Computed values

monoclinic CrNaO2 in C2/m, uniaxial strain ε = -1.5% along [001]; r2SCAN; net moment: 0.0 μB per atom
monoclinic VBiBa2O6 in Pm; r2SCAN; net moment: 0.1 μB per atom
MnFe3 in P2/m, +2.25% shear strain between [001] and [010]; LDA (VWN); net moment: 1.7 μB per atom
trigonal Ni9Fe2Mn in P-3m1, uniaxial strain ε = +1.5% along [11-20]; PBEsol; net moment: 1.2 μB per atom
tetragonal AlCuAgCo in I-4m2, (001)-plane biaxial strain: +1%; PBE; net moment: 0.0 μB per atom
Sr2NiMoO6 in I4/m, +3% uniaxial strain along [100], other dimensions held; PBEsol; net moment: 0.2 μB per atom
CoPt6Si in P4/mmm; PBEsol; net moment: 0.0 μB per atom
BaSrRu2O6 in Imm2, +3% uniaxial strain along [010]; AM05; net moment: 0.2 μB per atom
monoclinic Cr3Hf4N7 in C2/m; HSE03; net moment: 0.6 μB per atom
NbReS2Se2 in P3m1; rev-vdW-DF2; net moment: 0.0 μB per atom
tetragonal Ni6FeMn in P4/mmm, (001)-plane biaxial strain: -2.4%; PBEsol; net moment: 1.2 μB per atom
rhombohedral FeNi in R-3m; RPBE; net moment: 1.6 μB per atom [measured: Fe0.5Ni0.5 (alloy, Fm-3m): saturation moment per atom 1.69 μB (experimental value quoted from Swartzendruber et al.)]
ZrCrCo2 in P63mc; PBE; net moment: 0.6 μB per atom
Y2Co2Al2O9 in Pbam; PBE+U; net moment: 0.0 μB per atom
CuF2, free-standing 2D crystal, biaxial in-plane strain ε = -1.2%; PBE; net moment: 0.3 μB per atom
tetragonal ZnNi7Ca2P3 in I-4m2; PBE; net moment: 0.0 μB per atom
tetragonal InNiCo2 in I4/mmm; r2SCAN; net moment: 1.0 μB per atom
tetragonal PdFe2Ru in P4/mmm, ε = -2.4% along [100], all other strain components zero; PBEsol (remark: doubtful); net moment: 0.0 μB per atom
olivine-type FeLiAsO4; rSCAN (remark: not the ground state); net moment: 0.6 μB per atom
Co3Ni2Cu3Al8 in Pmm2; r2SCAN; net moment: 0.1 μB per atom
monoclinic Ag3CoCr3O8 in C2/m; PBE+U; net moment: 0.1 μB per atom
rhombohedral Fe2BiTiO6 in R3, (0001)-plane biaxial strain: +2%; PBEsol; net moment: 0.0 μB per atom
WReTe4 in P-6m2; PBEsol; net moment: 0.0 μB per atom
TiVS4 in P-3m1, -0.8% biaxial strain in the (0001) plane; LDA; net moment: 0.1 μB per atom
trigonal FeCoNa2O4 in P-3m1; PBE; net moment: 0.6 μB per atom
monoclinic FeCuP2O7 in C2; PBEsol; net moment: 0.5 μB per atom
Cs2TlFeF6 in Fm-3m; PBE; net moment: 0.5 μB per atom
Fe3PtNi in P4mm; PBE; net moment: 1.8 μB per atom
tetragonal Cu2SiO4 in I-42m; HSE06 (remark: not the ground state); net moment: 0.3 μB per atom
MnI2, free-standing 2D crystal, lattice fixed to that of CrI2; HSE06; net moment: 1.7 μB per atom
CuFeMnO4 in Imma; PBE; net moment: 0.8 μB per atom
W2TiReS8 in P3m1; PBEsol; net moment: 0.0 μB per atom